DFT results

YGaN$_{2}$ (P3m1, No. 156) (-0.75% biaxial strain in the (11-20) plane) was studied in DFT (PBEsol), where its longitudinal speed of sound in a polycrystal equals 5.840 km/s, its transverse speed of sound in a polycrystal equals 2.631 km/s and its elastic Debye temperature equals 362.2 K.
Within GLLB-SC, magnesium selenide (Cmc2$_{1}$, No. 36) is found to have a calculated band gap of 5.00 eV. Measurements on MgSe (zinc blende, F-43m) find a band gap of 4.05 eV (300 K).
AlBNAs (R3m, No. 160) (-3% uniaxial strain along [0001]) was studied in PBEsol on HSE06 bands + spin-orbit coupling (remark: doubtful), where its hole mobility at 300 K (mean over directions) equals 264.3 cm²/(V s), its hole mobility at 300 K (along the stress) equals 40.46 cm²/(V s) and its hole mobility at 300 K (across the stress, on average) equals 376.3 cm²/(V s).
Within DFT (r2SCAN), AgAlO2 (P63/mmc) is found to have a mean electron mass of 0.52 m_e.
titanium orthosilicate (I$\bar{4}$m2, No. 119) (-1.2% uniaxial strain along [110]) was studied in PET-OMat-S (machine-learned potential), where its volume equals 10.3 Å³/atom.
Within DFT (PBEsol), rock-salt hafnium nitride (Fm$\bar{3}$m, No. 225) is found to have a density of states within about 0.2 eV of the Fermi level of 0.301 states/eV per atom, a mean Fermi velocity of 11.02 10⁵ m/s, a Drude plasma energy (mean over directions) of 9.318 eV and a resistivity times mean free path, ρλ (mean over directions) of 6.507 10⁻¹⁶ Ω m². Experiment gives HfN (Fm-3m) a plasma energy of 7.3 eV (film, 295 K, Drude-Lorentz fit to published optical spectra).
IrRhAl$_{2}$ (P3m1, No. 156) was studied in PET-OMat-S (machine-learned potential), where its shear modulus (Hill average) equals 52.73 GPa, its Young's modulus (Hill average) equals 142.3 GPa, its elastic constant C11 equals 266.1 GPa, its elastic constant C12 equals 90.40 GPa, its elastic constant C13 equals 90.74 GPa and its elastic constant C33 equals 352.1 GPa.
Within DFT (PBEsol), body-centered cubic vanadium (at 3 GPa) is found to have a density of states within about 0.2 eV of the Fermi level of 1.719 states/eV per atom, a mean Fermi velocity of 4.124 10⁵ m/s, a shear modulus (Hill average) of 37.47 GPa, a Young's modulus (Hill average) of 106.1 GPa, an elastic constant C11 of 309.4 GPa and an elastic constant C12 of 159.3 GPa. As measured, V (Im-3m) at ambient pressure has a shear modulus of 46.4 GPa, a Young's modulus of 125 GPa, a C11 of 228 GPa (single crystal, 298 K, adiabatic) and a C12 of 119 GPa (single crystal, 300 K).
Within SevenNet-0 (machine-learned potential), NbMoHfC (P$\bar{6}$m2, No. 187) is found to have a shear modulus (Hill average) of 41.12 GPa, a Young's modulus (Hill average) of 113.8 GPa, an elastic constant C11 of 232.7 GPa, an elastic constant C12 of 131.1 GPa, an elastic constant C13 of 128.0 GPa and an elastic constant C33 of 233.0 GPa.
BAlN2 (R-3m) was studied in DFT-LDA, where its volume equals 6.7 Å³/atom.
C15 HfW2 (Fd-3m) (+1% uniaxial strain along [111], other dimensions held) was studied in DFT (PBE), where its density of states within about 0.2 eV of the Fermi level equals 0.436 states/eV per atom, its energy relative to the unstrained cell equals 2.000 meV/atom and its uniaxial stress, positive in tension equals 3.509 GPa.
Nb$_{3}$Ir (Pm$\bar{3}$n, No. 223) was studied in SevenNet-0 (machine-learned potential), where its volume equals 17.4 Å³/atom. As measured, it has a volume of 16.89 Å³/atom (diffraction).